DFT results

crystal & space group & case & theory & remark & result & observed \\
\hline
Ti2PSn & P63/mmc, No. 194 & - & DFT-HSE06 & - & density of states within about 0.2 eV of the Fermi level 0.687 states/eV per atom & - \\
intermetallic CdTa2Mo & P4/mmm, No. 123 & - & DFT-r2SCAN & - & volume 17.9 Å³ per atom & - \\
NaInSnTe4 (sodium indium tin telluride) & I-4, No. 82 & - & DFT-r2SCAN & - & calculated band gap 1.55 eV & - \\
HgIn4As4Se & R3m, No. 160 & under +1.5% shear between [0001] and [1-100] & DFT-r2SCAN & - & energy relative to the unstrained cell 0.442 meV/atom; shear stress 0.328 GPa & - \\
MgAl2Se2Te2 & C2, No. 5 & - & DFT-HSE06 & - & elastic Debye temperature 232.3 K & - \\
BaAl2PbO6 (barium aluminum lead oxide) & R-3, No. 148 & - & DFT-HSE06 & - & density 5.577 g/cm³; mean distance to the nearest neighbour 2.005 Å; lattice constant a 5.186 Å; lattice constant c 18.96 Å; mean distance from the Al site to its 3 nearest neighbours 1.901 Å & - \\
NbAs & I41md & -0.75% uniaxial strain along [110] & BEEF-vdW & - & energy relative to the unstrained cell 0.934 meV/atom; uniaxial stress, positive in tension -2.210 GPa & - \\
Mn2Fe3Ni2 & I4mm & - & DFT-PBEsol & doubtful & volume 10.4 Å³ per atom & - \\
AuNiF6 (gold nickel fluoride) & P-3, No. 147 & - & DFT-r2SCAN & - & magnetic moment 0.12 μB per atom & - \\
intermetallic CdAg3 & P63/mmc, No. 194 & - & CHGNet 0.3.0 (machine-learned potential) & - & volume 18.7 Å³ per atom & - \\
niobium dioxide & I41/amd, No. 141 & - & DFT-r2SCAN & - & transverse speed of sound in a polycrystal 4.157 km/s; elastic Debye temperature 605.6 K & NbO2 (tetragonal, I41/a): transverse speed of sound 4.069 km/s (298 K, Hill average from single-crystal constants, ultrasonic pulse), Debye temperature 597.1 K (298 K, from elastic constants, Hill average from single-crystal constants, ultrasonic pulse) \\
RbCrS2O8 & P-3, No. 147 & - & TASK & - & largest spin moment on one atom 3.030 μB & - \\
Mn6ZnGeN2 & P4/mmm & - & DFT (LDA) & - & density of states within about 0.2 eV of the Fermi level 0.740 states/eV per atom; spin polarisation near the Fermi level -15.88 %; largest spin moment on one atom 1.044 μB & - \\
C7H4Cl2O & P21, No. 4 & external pressure of 2 GPa & DSH & - & calculated band gap 4.70 eV & - \\
intermetallic InGa2 & I4/mmm, No. 139 & - & DFT-r2SCAN & - & density of states within about 0.2 eV of the Fermi level 0.399 states/eV per atom; mean Fermi velocity 14.01 10⁵ m/s & - \\
intermetallic BaCaMg4Bi4 & Cmmm, No. 65 & - & DFT-r2SCAN & - & calculated band gap 0.27 eV & - \\
KMoOsO6 (potassium molybdenum osmium oxide) & P312, No. 149 & - & PET-OMat-S (machine-learned potential) & - & shear modulus (Hill average) 22.12 GPa; Young's modulus (Hill average) 57.59 GPa; elastic constant C11 144.0 GPa; elastic constant C12 81.39 GPa; elastic constant C13 12.56 GPa; elastic constant C33 43.83 GPa & - \\
Ga4Al3P2As5 & Imm2 & - & LAK & - & electron effective mass 0.29 electron masses & - \\
intermetallic NiPtBi3 & P21/m, No. 11 & uniaxial strain ε = -1.5% along [001] & HSE12s & - & density of states within about 0.2 eV of the Fermi level 0.444 states/eV per atom & - \\
alpha-silver aluminate & - & uniaxial strain ε = +0.75% along [11-20] & DFT-r2SCAN & - & electron effective mass 0.52 electron masses & - \\
intermetallic CoPd3 & Cmmm, No. 65 & - & DFT-PBEsol & - & magnetic moment 0.76 μB per atom & CoPd3 (alloy, Fm-3m): saturation moment per atom 0.85 μB (magnetic induction) \\
NbPt3 & I4/mmm & - & SOGGA & - & density of states within about 0.2 eV of the Fermi level 0.508 states/eV per atom; mean Fermi velocity 4.723 10⁵ m/s & - \\
copper metavanadate & P-1, No. 2 & (001) plane strained biaxially by -0.8% & DFT-HSE06 & - & longest distance from V to its first shell of neighbours 1.987 Å; strain normal to the (001) plane 0.425 % & - \\
ErZrBi & P4/nmm & - & DFT-PBEsol & - & formation energy -0.64 eV per atom & - \\
Mn4CoGe (manganese cobalt germanide) & Cmmm, No. 65 & - & DFT-HSE06 & - & density of states within about 0.2 eV of the Fermi level 0.397 states/eV per atom; spin polarisation near the Fermi level -30.98 %; largest spin moment on one atom 4.262 μB & - \\
intermetallic MgScCuZn & P4/nmm, No. 129 & - & PET-MAD-S 1.6 (machine-learned potential) & - & energy relative to the F-43m order 45.57 meV/atom & - \\
MnPtTe (manganese platinum telluride) & R3m, No. 160 & uniaxial strain ε = -1.5% along [1-100] & DFT-PBEsol & - & magnetic moment 0.00 μB per atom & - \\
Sc7Ge2Te2 & Imm2, No. 44 & - & DFT-r2SCAN & - & longest distance from Te to its first shell of neighbours 3.057 Å & - \\
Fe4CoPd2Ni & I4/mmm & -1.2% biaxial strain in the (001) plane & DFT-PBEsol & - & density of states within about 0.2 eV of the Fermi level 0.793 states/eV per atom; spin polarisation near the Fermi level -56.02 %; largest spin moment on one atom 2.706 μB; magnetocrystalline anisotropy (positive for an easy axis) 0.022 meV/atom; magnetocrystalline anisotropy per volume (positive for an easy axis) 0.295 MJ/m³; orbital moment of the most magnetic element 0.056 μB & - \\
Mg2Zn3STe4 & R3m, No. 160 & - & PET-MAD-S 1.6 (machine-learned potential) & - & shear modulus (Hill average) 18.43 GPa; Young's modulus (Hill average) 48.48 GPa; elastic constant C11 71.35 GPa; elastic constant C12 29.36 GPa; elastic constant C13 26.48 GPa; elastic constant C33 87.56 GPa & - \\
hexagonal zirconium monoxide & P-62m, No. 189 & external pressure of 10 GPa & TPSS & - & volume 12.3 Å³ per atom & ZrO (Fm-3m) at ambient pressure: volume 12.33 Å³/atom (diffraction) \\
LiAlSiGeO6 & P2, No. 3 & +1% equibiaxial strain in (010), other strain components zero & GW (G0W0@HSE06) & - & calculated smallest direct gap 8.111 eV & - \\